formula  symmetry  case  functional  calculated VBM–CBM gap [eV]  observed
LiAgSe  F-43m, No. 216  -  HSE06  1.27  -
K2Sn2CS  P3m1, No. 156  -  r2SCAN  0.00  -
TaMn2B6  P6/mmm  on the lattice of TaMo2B6  revTPSS  0.00  -
SiSbAsO7  P6_3, No. 173  +2.4% equibiaxial strain in (11-20)  HSE06@PBE  3.59  -
Mn3FeSi4  R3  +2% uniaxial strain along [0001]  PBEsol  0.00  -
PtNi4CuAl6  Pm, No. 6  +1.5% [010] uniaxial strain, lateral dimensions fixed  PBE  0.00  -
Zn2SnSiO6  R3, No. 146  -  PBE0@PBE  4.96  -
NbMoGe2Si2  Pm, No. 6  +0.75% equibiaxial strain in (001)  PBEsol  0.00  -
SrGa2 (strontium digallide)  P6/mmm, No. 191  -  rSCAN  0.00  -
InAl3O6  Cm, No. 8  (001) biaxial strain, ε∥ = +1.6%, ε⊥ = 0  r2SCAN  3.85  -
Li2CdGeS4  Pmn2_1, No. 31  -  PBE+D3(BJ)+U  2.39  band gap 3.1 eV (powder, diffuse reflectance)
Ag2CO3  P63/mmc  -  PBE  0.64  Ag2CO3 (monoclinic, P21/m): band gap 2.5 eV
SnGeO4  Cmmm, No. 65  applied [001]–[010] shear of +5.4%  GW (G0W0 from PBE)  2.63  -
HfZr4N5  I4/m, No. 87  -  WC  0.00  -
ZrTa  P4/mmm, No. 123  -  TPSS  0.00  -
rock salt mercury(II) selenide  -  -  MS2  0.00  HgSe (F-43m): band gap 0.0 eV (zero-gap material)